vdW-DF3-opt1 gives Cd3Mg3S2Se4 (P3m1) a V/N of 25.9 A^3/atom.
PBEsol gives CaIrO3-type MgSiO₃ a calculated E_g of 4.95 eV. Measurements on MgSiO3 (enstatite, Pbca) find a band gap of 8.8 eV (300 K, normal-incidence specular reflectance).
r2SCAN-L predicts that ordered HfSe₁.₅Te₀.₅ (#8) (at 2 GPa) (remark: doubtful: the gap is so narrow that the bands may be crossed or inverted) has a calculated lowest direct band-gap energy E_dir of 0.192 eV.
OFR2 predicts that Al₅CoY (#123) has a V/N of 16.8 A^3/atom.
PBEsol gives InTl₃K₂Cl₆ (#5) a formation energy of -1.28 eV/atom.
HSEsol predicts that Cu₅Pd₃ (#65) (+2.4% uniaxial strain along [001]) (remark: doubtful: it relaxed to a cell whose proportions differ from the given one's by over 8%) has a V/N of 12.6 A^3/atom.
r2SCAN predicts that ordered Ge₀.₂₅Si₀.₇₅ (#148) (-0.5% biaxial strain in the (0001) plane) has a lattice parameter a of 9.461 angstrom, a lattice constant c of 5.822 angstrom, a calculated density of 3.463 g/cm³, an average nearest-neighbor distance of 2.343 angstrom, a minimum distance from Si to its nearest neighbors of 2.314 angstrom and a longest Si bond length in the first coordination shell of 2.436 angstrom.
LDA predicts that SnHf₂S₅Te (#1) has a calculated E_g of 0.00 eV.
DSH predicts that ordered Mg₀.₅Zn₀.₅S (#160) (on the lattice of MgZnSe2) has a calculated lowest direct band-gap energy E_dir of 3.650 eV.
PBEsol gives K2SeO4 (I4/mmm) (on the lattice of K2TeO4) a D(E) averaged from about 0.2 eV below to about 0.2 eV above E_F of 0.403 states/eV per atom.
PBEsol predicts that Al₂CuPd (#225) (remark: without LO-TO splitting) has a highest-frequency Γ mode without LO–TO splitting of 288 cm-1.
rVV10 gives Sn3O4 (P21/c) (+2% uniaxial strain along [001], other dimensions held) an energy difference ΔE with respect to the unstrained lattice of 2.409 meV/atom and a σ_uniaxial (tensile > 0) of 2.205 GPa.
r2SCAN+rVV10+SOC predicts that PtReHfSe₆ (#156) has a D(E) averaged from about 0.2 eV below to about 0.2 eV above E_F of 0.238 states/eV per atom, a largest local spin magnetic moment μ_spin of 2.225 Bohr magnetons and a largest orbital moment magnitude on any atom of 0.023 Bohr magnetons.
PET-OMAD-S+D3(BJ) (machine-learned potential) predicts that 2H-SnS2 (P-3m1) (remark: doubtful: it relaxed to a cell whose proportions differ from the given one's by over 8%; without LO-TO splitting) has a highest-frequency Γ mode without LO–TO splitting of 334 cm-1. In the lab, SnS2 (P-3m1) shows a highest zone-centre phonon of 339 cm⁻¹ (single crystal, room-temperature far-infrared reflectivity).
MS-B86bl predicts that Al₅Ag (#47) has a D(E) averaged from about 0.2 eV below to about 0.2 eV above E_F of 0.369 states/eV per atom.
r2SCAN predicts that Pt₂BaAs (#122) (-3% uniaxial strain along [110]) has a V/N of 27.5 A^3/atom.
r2SCAN predicts that GaIn₃AsPSb₂ (#8) has a minimum distance from In to its nearest neighbors of 2.617 angstrom and a longest In bond length in the first coordination shell of 2.842 angstrom.
SevenNet-l3i5 (machine-learned potential) predicts that Al₂GaCu₂ (#164) (remark: without LO-TO splitting) has a highest-frequency Γ mode without LO–TO splitting of 330 cm-1.
TASK predicts that Al₄NP₃ (#38) has a harmonic mean of the directional hole effective masses of 0.384 m_e.
r2SCAN predicts that Cs₃As₂Cl₉ (#164) has a V/N of 30.8 A^3/atom.
r2SCAN+D3(BJ)-ATM predicts that Ca₄ClF₃At₄ (#121) has a highest zone-center phonon frequency of the computed cell of 317.0 cm-1.
PBEsol gives Sn₂Cu (#225) a direction-averaged Drude plasma frequency of 8.846 eV and a direction-averaged resistivity scaling figure of merit (ρ_0λ) of 8.220 10⁻¹⁶ Ω m².
r2SCAN predicts that Cs₂Sb₂SeTe₃ (#1) has a calculated lowest direct band-gap energy E_dir of 1.679 eV.
OFR2 gives Zr2CSb (P63/mmc) a D(E) averaged from about 0.2 eV below to about 0.2 eV above E_F of 0.524 states/eV per atom.
SevenNet-0 (machine-learned potential) predicts that TiVGe (P-62m) has a bulk modulus K of 145 GPa.
PBEsol predicts that InScZnSSe₃ (#1) has a bulk modulus K of 29 GPa.
MS2 gives Cs2KAlCl6 (Fm-3m) a calculated E_g of 5.39 eV.
LDA gives Pt₂NbS₂Se₄ (#156) (remark: doubtful: it relaxed to a cell whose proportions differ from the given one's by over 8%) a V/N of 19.3 A^3/atom.
HSE06+D3(BJ) gives Zr2PSe2 (C2/m) a calculated E_g of 0.00 eV.
HSE06 predicts that Ta₂Si₃C₅ (#156) (-2.25% uniaxial strain along [0001], other dimensions held) has a calculated E_g of 0.00 eV.
LAK predicts that MnPd2In (Fm-3m) (-0.75% biaxial strain in the (001) plane) has a D(E) averaged from about 0.2 eV below to about 0.2 eV above E_F of 0.397 states/eV per atom, a ⟨v_F⟩ of 8.752 10⁵ m/s, a DOS spin polarization near E_F of -16.93 % and a largest local spin magnetic moment μ_spin of 4.190 Bohr magnetons. When unstrained MnPd2In (Fm-3m) is measured, the ordered moment is 4.3 μB (powder, for Mn, neutron diffraction).
HSE12s predicts that NiAuO₂ (#194) (on the lattice of AuRhO2) has a net magnetic moment μ of 0.38 Bohr magnetons per atom.